r2SCAN gives FeNi9Li2 in P4/mmm a magnetic moment per atom of 0.69 μ_B/atom.
HSE06 predicts that Ge3Si3N8 in R3 (-3% uniaxial strain along [0001]) has a V/N of 10.1 Å³ per atom.
TM predicts that Al₅As₄InP₂ in P3m1, No. 156 (at 6 GPa) has a median optical excitation energy of 4.682 eV.
SG4 gives SnPb2Si13 in P-42m (+1.2% biaxial strain in the (001) plane) an elastic strain energy of 2.519 meV per atom and an average in-plane stress (tensile positive) of 1.478 GPa.
PBEsol predicts that RbAg3F6 in Cmmm has a density of states within about 0.2 eV of the Fermi energy of 0.411 states/eV per atom.
HSE12s predicts that AgMg₅Rh in P4/mmm, No. 123 has a compression modulus of 57 GPa.
PBEsol predicts that O₆V₂Zn in Amm2, No. 38 has a static relative permittivity of 15.3. Experiment gives O6V2Zn (C2/m) a static permittivity of 14.6 (polycrystal, microwave dielectric measurement).
PBEsol gives IrRe₃ in Pm-3m, No. 221 (+2% (001) biaxial strain) a density of states within about 0.2 eV of the Fermi energy of 0.758 states/eV per atom, an average band velocity magnitude at EF of 5.338 10⁵ m/s and an average in-plane stress (tensile positive) of 10.75 GPa.
PBEsol predicts that hexagonal Mn₃Sn in P6₃/mmc, No. 194 has an elastic stiffness constant C13 of 97.17 GPa, an elastic stiffness constant C33 of 347.3 GPa, an elastic stiffness constant C44 of 66.00 GPa, a largest local spin magnetic moment μ_spin of 1.659 μB, a Poisson's ratio (Hill) of 0.304 and a longitudinal wave velocity of the polycrystalline aggregate of 5.571 km/s. In the lab, it shows a C13 of 18.1 GPa (hexagonal kagome, antiferromagnetic, single crystal, 300 K, resonant ultrasound spectroscopy), a C33 of 165.3 GPa (hexagonal kagome, antiferromagnetic, single crystal, 300 K, resonant ultrasound spectroscopy), a C44 of 52 GPa (hexagonal kagome, antiferromagnetic, single crystal, 300 K, resonant ultrasound spectroscopy) and an ordered moment of 3 μB (hexagonal, AB-stacked breathing kagome, for Mn, neutron diffraction).
optB88-vdW gives NScTi₂ in R-3m, No. 166 a density of states within about 0.2 eV of the Fermi energy of 1.183 states/eV per atom and an average band velocity magnitude at EF of 1.764 10⁵ m/s.
HSE06+D3(BJ) gives C₁₀H₆Tl₂F₄N₄ in C2/m, No. 12 (at 4 GPa) a calculated Eg (direct) of 2.987 eV.
TM predicts that AlAu₅Mn in P4/mmm, No. 123 (remark: doubtful: it includes the strain energy of another functional's geometry) has an E_f of -0.09 eV atom⁻¹.
B3LYP predicts that Al₂BIn₂P₅ in Cm, No. 8 has a calculated bandgap of 1.95 eV.
evGW@r2SCAN gives Ca₂LaNbO₆ in C2/m, No. 12 (constrained to the Sr₂LaNbO₆ lattice) a calculated bandgap of 5.25 eV.
PET-OMat-S (machine-learned potential) predicts that Cr₅NiTe₈ in P2/m, No. 10 (remark: without LO-TO splitting) has a top zone-centre optical mode of 216 cm^-1.
r2SCAN gives famatinite Cu3SbS4 in I-42m (-1.6% uniaxial strain along [110]) a density of states within about 0.2 eV of the Fermi energy of 0.136 states/eV per atom, an elastic strain energy of 1.383 meV per atom and a uniaxial stress (+ tensile, − compressive) of -1.369 GPa.